Ti₂Pt₂GeSi in P4̄m2, no. 115, under +4.5% shear between [001] and [110] | r2SCAN0 | computed band gap 2.3 eV
ZrTaAl₂ in P4/mmm, no. 123 | PBEsol (remark: without LO-TO splitting) | top zone-centre optical mode 312 cm^-1
cassiterite (tin dioxide), biaxially strained by -2.4% in the (001) plane, cell otherwise fixed | PBEsol | mh* (harmonic average over directions) 1.352 m₀ | energy relative to the unstrained structure 19.14 meV per atom | mean in-plane stress σ∥ (positive = tensile) -10.79 GPa
PbZnS₂ in P4̄m2, no. 115 | PBEsol (remark: without LO-TO splitting) | top zone-centre optical mode 283 cm^-1
NbTaN2 in P-3m1 | r2SCAN (remark: without LO-TO splitting) | top zone-centre optical mode 513 cm^-1
W₂Mo in P3̄m1, no. 164 | PBEsol | average volume per atom 16 Å^3/atom
cubic potassium fluorosilicate, under an applied pressure of 6 GPa | HSE06@PBE | computed minimum direct band gap 10.79 eV [measured: K2SiF6 (Fm-3m) at ambient pressure: optical gap = 9.6 eV (powder, 7.3 K, exciton peak in synchrotron VUV luminescence excitation spectrum)]
CaCuP in P6₃/mmc, no. 194 | PBE (remark: doubtful) | average DOS within approximately ±0.2 eV of the Fermi level 0.097 states/eV per atom